r2SCAN gives stannite-type Ag₂GeS₄Zn an atomic volume of 21 Å3/atom. r2SCAN gives tetragonal Mg₂NO₂Sc (space group I4/mmm, tetragonal) a maximum eigenvalue of the hole effective-mass tensor of 48.57 m0, a DOS effective mass m_d* for holes of 1.66 m0, a vertical energy spacing from the valence band edge to the next band below of 0.00 eV, a minimum splitting between the top two valence bands near the VBM of 0.00 eV and an energy separation between the VBM and the opposite-spin valence band edge of 0.00 eV. r2SCAN predicts that hexagonal CFKO₃Zn (space group P-6, hexagonal) has a formation energy from the elements of -2.0 eV atom⁻¹. HSE06 predicts that tetragonal Li₄MgN₂ (space group I4₁/amd, tetragonal) has a computed smallest valence-to-conduction band separation at the same k-point of 2.45 eV. r2SCAN predicts that corundum-type indium oxide has a magnetic moment per atom of 0.0 Bohr magnetons per atom. r²SCAN, quasi-harmonic to first order gives orthorhombic InS (indium monosulfide) (space group Pnnm, orthorhombic) a mean linear thermal expansion coefficient at room temperature from r2SCAN of 7.0 ppm/°C, an average linear thermal expansion coefficient from 300 to 1000 K calculated with r2SCAN of 7.2 ppm/°C, a r2SCAN Grüneisen parameter γ at room temperature of 0.26, a linear thermal expansion coefficient along the a axis at room temperature (r2SCAN) of -2.9 ppm/°C, a r2SCAN lattice thermal expansion coefficient (1/b)(db/dT) at room temperature of 11.7 ppm/°C and an axial thermal expansivity (1/c)(dc/dT) at room temperature from the r2SCAN meta-GGA of 12.1 ppm/°C. When SiP2 (Pa-3) is measured, the volume is 15.28 Å³/atom (diffraction). r2SCAN gives o-silicon diphosphide (space group Pnma, orthorhombic) an atomic volume of 21 Å3/atom. r2SCAN predicts that rhombohedral B₂NaO₆Sb (space group R-3c, rhombohedral) has a formation energy from the elements of -2.2 eV atom⁻¹. r²SCAN+rVV10 predicts that monoclinic FSb₂SeSr (space group P2₁/m, monoclinic) has a ρ of 5.84 g/cm³, a signed distance to the hull of all other phases (positive above) of 125 meV atom⁻¹, a cohesion energy of 3.89 eV atom⁻¹ and a density of states at the Fermi level of 0.36 per eV per atom. r²SCAN+D4 predicts that SbIO2F4 (space group C2) has an electric field gradient V_zz at the I site of -192.05 10²¹ V/m², an EFG asymmetry parameter η at I of 0.23 and a highest ¹²⁷I NQR frequency of 948.5 MHz. r²SCAN+rVV10 gives orthorhombic Be₂C₆N₆Os (space group Immm, orthorhombic) a static dielectric constant κ of 4. r2SCAN predicts that BiPaO4 (space group P4/mmm) has a ρ of 10.21 g/cm³, a signed distance to the hull of all other phases (positive above) of -36 meV atom⁻¹ and a cohesion energy of 6.16 eV atom⁻¹. HSE06 gives NaNbO2 (space group P-6m2) a computed smallest valence-to-conduction band separation at the same k-point of 2.44 eV, a ρ of 5.65 g/cm³ and a signed distance to the hull of all other phases (positive above) of 12 meV atom⁻¹. r2SCAN predicts that orthorhombic CaGe (space group Cmcm, orthorhombic) has a formation energy from the elements of -0.8 eV atom⁻¹. r2SCAN gives orthorhombic LaO₂TeY (space group Cmcm, orthorhombic) an electron effective mass m* of 3.49 m0. HSE06 predicts that tetragonal CMg₃O₃Ti (space group P4/mmm, tetragonal) has a ρ of 3.92 g/cm³. In experiments on Sr2MgMoO6 (I4/m), the band gap is 2.7 eV (powder, diffuse reflectance). HSE06 gives double perovskite strontium magnesium molybdate (space group I4/m, tetragonal) a computed E_gap of 3.5 eV. isotropic Eliashberg theory in r²SCAN gives YScS2 (space group R-3m) an isotropic Eliashberg T_c of 6.1 K. r2SCAN predicts that orthorhombic AgHgO₆Pb₂ (space group Cmmm, orthorhombic) has an atomic volume of 15 Å3/atom. Experiment gives KTcO4 (I41/a) a formation enthalpy of -1022 kJ/mol (assessed cycle from measured solution and combustion enthalpies). r2SCAN predicts that scheelite-type potassium pertechnetate (space group I4₁/a, tetragonal) has a formation energy from the elements of -1.9 eV atom⁻¹. r²SCAN, for the best-conducting or the mean polarisation predicts that cubic GeLi₂Pt (space group F-43m, cubic) (remark: above a zero of ε1 at 2.97 eV that is too damped to count) has a lowest plasmon energy for the most conductive or the average polarisation of 14.92 eV. at 0 K, LDA predicts that Li3Al2Nb3O12 (space group R3) has a maximum clamped Pockels coefficient r^S of 20.05 pm/V, a max. n³r^S of 248.2 pm/V and a maximum clamped n³r/ε (ε along the applied field) of 6.43 pm/V. PBEsol gives CSeZr₂ MAX phase a ρ of 7.10 g/cm³ and a density of states at the Fermi level of 0.15 per eV per atom. Boltzmann equation in r²SCAN predicts that ZnCN2 (space group I-4m2) (temperature: 300) has a BTE-calculated mean phonon thermal conductivity κ_ph at room temperature using the r²SCAN functional of 10.23 W/(m K).